Eu2O2Te (I4/mmm): theory against experiment

Volume: measured: 19.88 Å³/atom (diffraction) | calculated: r²SCAN 21.17 Å³/atom